## orthorhombic Sb2Se3 in Pnma, +2% uniaxial strain along [001]
rVV10 results
V/N: 29 A^3/atom
measured: unstrained Sb2Se3 (Pnma): volume 27.09 Å³/atom (diffraction)

## HgCP2 in P2_1/c, No. 14
rVV10 results
modulus of rigidity (Hill average): 6.26 GPa
VRH-averaged elastic modulus E: 16.63 GPa
frequency of the highest optical mode at Γ in the computed cell: 1305 cm^-1
Poisson's ratio from the Hill-averaged bulk and shear moduli: 0.329

## Ir5Pt3 in P4/mmm, at 2.5 GPa
HSE06 results
lowest zone-center optical phonon frequency (negative if imaginary): 50.43 cm^-1

## Ca3AsBrCl2 in P4/mmm, No. 123
vdW-DF2 results
θD^el: 316.4 K

## ScPt6In in P4/mmm, No. 123
BEEF-vdW results
DOS within ~0.2 eV of EF: 0.725 states/eV per atom

## Cs2Mg2SnTe4 in C2/m, No. 12
r2SCAN+SOC results
ΔEf: -1.0 eV atom⁻¹

## MgCd3O4 in P-43m
HISS results
calculated energy gap: 2.6 eV

## InAl3N4 in P3m1, on the lattice of GaAl3N4
evGW0@PBEsol results
calculated energy gap: 3.2 eV

## ZnGa2SeS3 in Cm, No. 8
r2SCAN results
frequency of the highest optical mode at Γ in the computed cell: 352.4 cm^-1
excess enthalpy over a mechanical mixture of I-42m ZnGa2Se4 and I-42m ZnGa2S4: 4.368 meV/atom

## Hf3Te2 in I4/mmm, No. 139
rVV10 results
V/N: 26 A^3/atom

## BaPtAlSn2 in Imm2, No. 44
r2SCAN results
DOS within ~0.2 eV of EF: 0.300 states/eV per atom

## YSbO4 in I41/a
HSE06 results
lowest zone-center optical phonon frequency (negative if imaginary): 98.21 cm^-1

## SrCdZn2Sn in Imm2, No. 44
r2SCAN results
ΔEf: -0.3 eV atom⁻¹

## NbReSe2Te2 in P3m1, No. 156
rVV10 results
ΔEf: -0.2 eV atom⁻¹

## bismuth oxysulfide in Pnnm, No. 58, [001] axis strained uniaxially by +1%
LDA results
remark: doubtful
strain energy: 0.742 meV/atom
uniaxial stress σ (positive in tension): 1.372 GPa

## AgTeF6 in Fm-3m, No. 225, +2.4% biaxial strain parallel to (111), zero out-of-plane strain
r2SCAN results
lowest zone-center optical phonon frequency (negative if imaginary): 54.89 cm^-1